Compound & Space group & Case & Functional & Remark & Bulk modulus K [GPa] & observed \\
\hline
FeCoAl$_{2}$ & I4$_{1}$/amd, No. 141 & - & MACE-MPA-0 (machine-learned potential) & - & 174 & - \\
MgIrRuFeC & Pmmm, No. 47 & - & DFT (r2SCAN) & not the ground state & 209 & - \\
SrIrIn & Pnma, No. 62 & - & DFT (PBEsol) & - & 81 & - \\
TaTiW$_{2}$Si$_{4}$C$_{8}$ & Cm, No. 8 & - & PET-OMAD-S (machine-learned potential) & - & 212 & - \\
InAlPSb & P222$_{1}$, No. 17 & - & DFT (PBEsol) & - & 59 & - \\
As2Te3 & C2/m & - & vdW-DF2 & doubtful: a label or description may not fit the structure that was computed & 24 & As2Te3 (R-3m): bulk modulus = 37 GPa (295 K, synchrotron powder XRD in a diamond anvil cell) \\
Ta2FeCu & P4/mmm & - & DFT (r2SCAN) & - & 208 & - \\
Cs$_{4}$IrS$_{4}$ & C2/m, No. 12 & - & MACE-MPA-0 (machine-learned potential) & not the ground state & 19 & - \\
FePd$_{3}$Ni$_{4}$ & Immm, No. 71 & - & PET-OMat-S (machine-learned potential) & - & 111 & - \\
TiVCSi & P-3m1, No. 164 & - & PET-OMAD-S (machine-learned potential) & - & 182 & - \\
MgPt$_{2}$ & Fd-3m, No. 227 & at the lattice parameters of MgNi$_{2}$ & DFT (r2SCAN) & - & 623 & - \\
ScNi$_{3}$Ga$_{2}$ & P6$_{3}$/mmc, No. 194 & - & hybrid DFT (HSE06) & - & 143 & - \\
Mg2Cd2S3Se & Cmm2 & - & DFT (r2SCAN) & - & 58 & - \\
Al$_{5}$As$_{4}$Sb & I-4, No. 82 & - & GFN1-xTB (tight binding) & - & 68 & - \\
Ca$_{2}$LaYMg$_{4}$Si$_{4}$ & C2/m, No. 12 & - & DFT (PBEsol) & - & 58 & - \\
KPtO$_{6}$I & P312, No. 149 & - & DFT (PBEsol) & - & 58 & - \\